Computed values

- InGa2Sb3 (C222): GGA-PBEsol (remark: without LO-TO splitting) highest-frequency Γ mode without LO–TO splitting 209 1/cm
- rock-salt mercury(II) selenide: SevenNet-0 (machine-learned potential) average volume per atom 25 A^3/atom; vs measured: HgSe (F-43m): volume 28.07 Å³/atom (diffraction)